With r2SCAN, we obtain for the lanthanum thallium cobalt oxide La4TlCoO8 [Cmmm] a highest spin magnetic moment among all atomic sites of 2.350 μB. Calculations on As2 Ga1 In2 Sb1 [I-4m2] with PBE (remark: doubtful) yield an elastic modulus C44 of 31.08 GPa, a ν_VRH of 0.281, an empirical Vickers hardness estimate of 3.595 GPa, a vL (polycrystal) of 3.834 km s⁻¹, an aggregate shear-wave velocity VS of 2.117 km s⁻¹ and a Debye temperature ΘD from the average sound velocity of 226.7 K. With PET-OMAD-S (machine-learned potential), we obtain for B1 Ga2 P3 [P3m1] a lowest Γ-point phonon frequency excluding acoustic modes (imaginary reported as negative) of 73.52 cm-1. Calculations on ordered W0.5Mo0.5Te2 [P21/m] (-1.2% [010] uniaxial strain) with RPBE yield a near-Fermi-level density of states (DOS, window half-width ≈ 0.4 eV) of 0.302 states/eV per atom. With rigid-ion Morse (force field), we obtain for ordered Mg0.5Zn0.5O [R-3m] (under biaxial strain of -0.8% in the (0001) plane) an energy difference ΔE with respect to the unstrained lattice of 1.411 meV atom⁻¹ and a mean in-plane normal stress in the tension-positive convention of -3.074 GPa. With PBE+D3(BJ), we obtain for ordered In0.25Ga0.75Se0.75S0.25 [P3m1] (under biaxial strain of -2% in the (0001) plane) an average electron effective mass of 0.14 m₀. With r2SCAN, we obtain for the tantalum niobium molybdenum carbide Ta2Nb2MoC5 [R-3m] (under biaxial strain of +3% in the (0001) plane) a near-Fermi-level density of states (DOS, window half-width ≈ 0.2 eV) of 0.432 states/eV per atom. Calculations on germanium(IV) oxide [C2/m] (lattice parameters set to TiO2 values) with PBE yield a B0 of 57 GPa. In the lab, unstrained GeO2 (rutile type, P42/mnm) shows a bulk modulus of 250 GPa. With PBE+SOC, we obtain for rock-salt hafnium(IV) carbide [Fm-3m] (under biaxial strain of -1.5% in the (110) plane) a calculated Eg of 0.0 eV. With PBEsol, we obtain for the niobium molybdenum nitride NbMoN2 [P-3m1] (at p = 10 GPa) a near-Fermi-level density of states (DOS, window half-width ≈ 0.2 eV) of 0.378 states/eV per atom and an avg. Fermi velocity vF of 6.324 10⁵ m/s. With LDA, we obtain for ordered GeS0.5Se0.5 [Pmn21] a calculated minimum direct band gap of 0.890 eV. When GeS0.5Se0.5 (alloy, Pnma) is measured, the smallest direct gap is 1.38 eV (polarised absorption and photoreflectance). Calculations on Cd2 La1 O6 Sb1 [R-3] with PBE yield a cell volume per atom of 15 Å³ per atom. With GFN1-xTB (tight binding), we obtain for a free-standing 2D crystal of ordered WS1.5Se0.5 (+3% uniaxial strain along the shortest lattice vector) an energy difference ΔE with respect to the unstrained lattice of 8.574 meV atom⁻¹ and a uniaxial stress (tension positive) of 2.926 N/m. Calculations on ordered In0.5Al0.5P0.75As0.25 [Amm2] with PBEsol (remark: doubtful) yield an average electron effective mass of 0.31 m₀. With PBE+D3(BJ), we obtain for bcc elemental magnesium (remark: doubtful) an avg. Fermi velocity vF of 10.95 10⁵ m/s. With GW (G₀W₀@PBE), we obtain for K2NiF4-type Sr2HfO4 a calculated Eg of 5.4 eV. Calculations on antiperovskite Y3InC (under biaxial strain of -1.2% in the (110) plane) with r2SCAN yield an energy difference ΔE with respect to the unstrained lattice of 4.451 meV atom⁻¹ and a mean in-plane normal stress in the tension-positive convention of -2.478 GPa. Calculations on intermetallic NbVZn6 [P4/mmm] with SevenNet-0 (machine-learned potential) yield an elastic modulus C44 of 38.32 GPa. With HSE06@PBE, we obtain for gallium monophosphide [P63mc] (lattice parameters set to GaAs values) a calculated Eg of 1.7 eV. Measurements on GaP (P63mc) find a band gap of 2.19 eV (nanostructure, film, 10 K, photoluminescence excitation). Calculations on Y2Fe17C2 [C2/m] with PBE yield a heat of formation of -0.1 eV/atom. Calculations on cubic perovskite lead metastannate [Pm-3m] (at p = 5 GPa) with revTPSS yield a B0 of 191 GPa. Calculations on Br2 I1 Na1 Sn1 [P4/mmm] with PET-MAD-S 1.6 (machine-learned potential) yield a B0 of 19 GPa. Calculations on NaLi2Sb [Fm-3m] with MACE-MPA-0 (machine-learned potential) yield a heat of formation of -0.6 eV/atom. Calculations on zinc-blende cadmium monosulfide with HSE06 yield a calculated Eg of 2.1 eV. When it is measured, the band gap is 2.5 eV (cubic, 298 K).